We ran revTPSS on Pb1 Se2 Ta1 [P-6m2] and found that its lattice constant a is 3.430 Å and its lattice constant c is 9.412 Å. Experiment gives it a = 3.45, c = 9.35 Å (alpha phase, hexagonal, X-ray diffraction). When AlTi4N3 MAX phase is calculated with HSEsol, the lattice constant a is 2.946 Å and the lattice constant c is 23.134 Å. Experiment gives it a = 2.99, c = 23.38 Å (hexagonal, 298 K). When Mo3 Ni2 O8 [P6_3mc] is calculated with MS2, the lattice constant a is 5.722 Å and the lattice constant c is 9.904 Å. Experimentally, it has a = 5.757, c = 9.88 Å (300 K, powder diffraction). When cotunnite (lead chloride) is calculated with PBE, the lattice constant a is 7.801 Å and the lattice constant c is 9.475 Å. In the lab, it shows a = 7.608, b = 4.525, c = 9.03 Å (diffraction, on the paper's own axes).